DFT-LDA run on Zn2MgS3 (space group P3m1), Ga-for-Zn substitution (Ga_Zn) (site 1 of 2), +1% equibiaxial strain in (0001) ∥ cubic {111}, replacing 1 in every 8 finished: a-axis lattice constant = 3.838 Å, unit-cell edge length c = 9.374 Å, volumetric strain based on volume per atom = 0.736 %
PBE+D3(BJ) run on HfSSe (space group Cm), N-for-S substitution (N_S) (site 1 of 3), 11.1% N doping finished: a-axis lattice constant = 13.37 Å, b-axis lattice constant = 3.627 Å, unit-cell edge length c = 8.725 Å, mean dopant–neighbour distance over the 3 closest atoms = 2.044 Å, volumetric strain based on volume per atom = -1.719 %
GGA-PBE run on ordered AlP0.5As0.5 (space group R3m) finished: a-axis lattice constant = 3.975 Å, unit-cell edge length c = 19.48 Å
PBE+D3(BJ) run on 2H-WS2 (space group P63/mmc), under +2% of biaxial strain in the (0001) plane finished: a-axis lattice constant = 3.217 Å, unit-cell edge length c = 12.05 Å; vs experiment: unstrained WS2 (hexagonal 2H, P63/mmc): a = 3.153, c = 12.343 Å (powder, 300 K, X-ray PDF refinement)